r2SCAN+rVV10 gives PdHgO<sub>2</sub> (C2/m) a calculated density of 9.92 g/cm3, a ΔE vs. competing phases of 50 meV per atom and a cohesive energy (E<sub>coh</sub>) of 3.20 eV atom⁻¹.
r2SCAN predicts that Nb2WRe5N12 (Cm) has a formation energy from the elements of -0.36 eV atom⁻¹.
PBE0 predicts that Y5AlTiSi5O21 (P1) has a formation energy from the elements of -3.33 eV atom⁻¹.
r2SCAN+rVV10 gives the (111) surface of NiAuAl (P4/nmm) (no spin) a surface energy σ of 1.59 J m⁻².
r2SCAN+rVV10 gives Cs<sub>2</sub>N<sub>3</sub>Br (100) (I4/mmm) a VBM depth below vacuum of 4.81 eV.
a Pourbaix diagram (r2SCAN+rVV10, with tabulated energies of ions and oxides) gives SnSr<sub>3</sub>O (P6<sub>3</sub>/mmc) (pH: 7) a Gibbs free energy relative to the stable Pourbaix phases at 1.23 V and pH 7 of 4.11 eV atom⁻¹, a mole fraction of constituent elements other than O and H leached or evolved as gas at 1.23 V, pH 7 of 75 % and a V(O-containing solid products)/V(parent) at pH 7, E = 1.23 V of 0.3.
r2SCAN+rVV10 gives TcBi<sub>31</sub>As<sub>16</sub>S<sub>31</sub>Cl (Pm) a shear modulus of 22 GPa and a Young's modulus (Y) of 55 GPa.
r2SCAN predicts that WTi<sub>4</sub>C<sub>4</sub> (I4/m) (face: (0 0 1)) has a {001} Wulff area fraction of 34 %.
r2SCAN gives ordered Mg<sub>0.2</sub>Zn<sub>0.8</sub>O (150) (Pna2<sub>1</sub>) a surface energy σ of 1.19 J m⁻².
HSE06, as a correction to r2SCAN+rVV10 predicts that AlGa<sub>2</sub>InHg<sub>2</sub>S<sub>8</sub> (100) (P-4) has a HSE06 ionisation potential (IP) for the lowest-energy facet of 7.51 eV and an EA (HSE06) of 4.79 eV.
PBEsol gives V<sub>5</sub>Ti<sub>4</sub> (I4/mmm) a calculated density of 5.70 g/cm3, a ΔE vs. competing phases of 164 meV per atom and a total DOS at the Fermi energy of 1.81 per eV per atom.
LDA predicts that MoZr<sub>4</sub>Ge<sub>3</sub> (I4/mcm) has a calculated density of 8.01 g/cm3, a ΔE vs. competing phases of 40 meV per atom and a total DOS at the Fermi energy of 0.45 per eV per atom.
r2SCAN gives MoW<sub>2</sub>Ta (110) (Immm) a surface energy σ of 3.53 J m⁻².
r2SCAN predicts that MgP<sub>2</sub>O<sub>6</sub> (100) (C2/c) has a surface energy σ of 0.94 J m⁻².
r2SCAN+rVV10 gives CdBaSiTe<sub>4</sub> (I222) a bulk modulus K of 25 GPa.
r2SCAN+rVV10 gives FeTaSb<sub>7</sub>B<sub>7</sub>F<sub>64</sub> (120) (Pm) a surface energy σ of 0.14 J m⁻².
r2SCAN gives PbNb<sub>2</sub>Ta<sub>9</sub> (P4/nmm) (ISPIN = 1) a formation energy from the elements of 0.04 eV atom⁻¹.
r2SCAN+rVV10 predicts that K2ZnZrSe4 (Pmn21) has a net spin moment of 0.00 μ_B/atom.
r2SCAN+rVV10 gives ScYLaSrO<sub>5</sub>Cl (Pcca) a mean atomic volume of 15.6 A^3/atom.
HSE06+D3 gives alpha-MoO<sub>3</sub> (Pnma) a net spin moment of 0.00 μ_B/atom.
r2SCAN+rVV10 predicts that foordite (Nb<sub>2</sub>SnO<sub>6</sub>) has a formation energy from the elements of -2.64 eV atom⁻¹.
r2SCAN predicts that Co3GaGe2 (P6/mmm) has a bulk modulus K of 145 GPa.
r2SCAN gives Zn<sub>3</sub>BeSr<sub>2</sub>P<sub>4</sub> (P-3m1) a formation energy from the elements of -0.81 eV atom⁻¹.
r2SCAN gives ThAl2Ge2 (P-3m1) a formation energy from the elements of -0.39 eV atom⁻¹.
r2SCAN predicts that LiMg30IrV16O72 (P3) has a formation energy from the elements of -2.73 eV atom⁻¹.
r2SCAN+rVV10 predicts that LaReO<sub>7</sub>C (Iba2) has a calculated density of 4.62 g/cm3, a ΔE vs. competing phases of 8 meV per atom and a cohesive energy (E<sub>coh</sub>) of 6.29 eV atom⁻¹.
r2SCAN gives Li6Ba8Mg2NF23 (Immm) a shear modulus of 48 GPa and a Young's modulus (Y) of 119 GPa.
the study of a defect (r2SCAN+rVV10, against HSE06's band edges, with one trapped carrier's self-interaction removed) gives Zr<sub>Pa</sub> in PaOI<sub>3</sub> (C2/m) a defect formation energy at mid-gap under the most favorable growth conditions of 0.75 eV.
r2SCAN+rVV10 gives Th<sub>3</sub>ON<sub>2</sub>Te<sub>2</sub> (P-4m2) a net spin moment of 0.00 μ_B/atom.
r2SCAN+U gives Mn2SiO4 (Pnma) a formation energy from the elements of -2.53 eV atom⁻¹. In experiments on Mn2SiO4 (Pnma), the formation enthalpy is -1730.5 kJ/mol (298 K).
r2SCAN+U gives LiNbO3-type TiMgO<sub>3</sub> (R3c) a shear modulus of 93 GPa and a Young's modulus (Y) of 238 GPa.
r2SCAN+U gives VBeLiO<sub>4</sub> (I-4) a calculated bandgap energy of 4.06 eV.